Computed values

orthorhombic LaRhPdAu [#47]
functional: r2SCAN
lattice parameter along the a axis: 3.941 angstrom
lattice parameter b: 4.264 angstrom
lattice constant c: 4.482 angstrom
mass per unit volume: 12.02 g cm⁻³
mean nearest-neighbor separation: 2.903 angstrom

monoclinic Mg2B2C [#12]
functional: PBEsol
isotropic aggregate V_S: 3.226 km s⁻¹
Debye temperature Θ_D from the average sound velocity: 459.0 K

monoclinic ordered ZnS0.8Se0.2 [#8]
functional: WC
remark: doubtful: it includes the strain energy of another functional's geometry
formation energy per atom: -0.72 eV atom⁻¹

LiO2Cl [C2/c]
functional: r2SCAN
static k value: 8.1

cubic MgZrPtAg [#216]
functional: PBEsol
formation energy per atom: -0.58 eV atom⁻¹

tetragonal Ta3In [#123], +2.4% biaxial strain parallel to (100)
functional: HISS+SOC
remark: without LO-TO splitting
ω_max(Γ): 184 cm⁻¹

orthorhombic InSb [#63]
functional: r2SCAN
volume: 28.7 Å3/atom
experiment: InSb (F-43m): volume 34.12 Å³/atom (diffraction)

chalcopyrite GaAlAs2 [I-42d]
functional: HSE06
remark: doubtful: it includes the strain energy of another functional's geometry
formation energy per atom: -0.55 eV atom⁻¹

monoclinic Rb2InLaS4 [#10]
functional: optPBE-vdW
remark: without LO-TO splitting
ω_max(Γ): 267 cm⁻¹

monoclinic BeCu2BrCl3 [#8]
functional: RS-DDH
computed energy gap: 4.90 eV

tetragonal ordered Sr0.5Ca0.5O [#141]
functional: LDA
remark: doubtful: it includes the strain energy of another functional's geometry
formation energy per atom: -3.19 eV atom⁻¹

BaIrSiO6 [P312], +2% uniaxial strain along [11-20]
functional: HSE03
volume: 13.8 Å3/atom

orthorhombic V2Fe [#70]
functional: vdW-DF-cx
remark: doubtful: it includes the strain energy of another functional's geometry
formation energy per atom: -0.05 eV atom⁻¹

tetragonal La2TaVO8 [#119]
functional: PET-OMAD-S (machine-learned potential)
isotropic aggregate V_S: 2.641 km s⁻¹
Debye temperature Θ_D from the average sound velocity: 349.8 K

cubic Bi2Pd [#225]
functional: revTPSS
computed energy gap: 0.00 eV
experiment: Bi2Pd (α, C2/m): band gap 0 eV (a metal, no gap)

monoclinic CsAgO2 [#15]
functional: TM
formation energy per atom: -0.71 eV atom⁻¹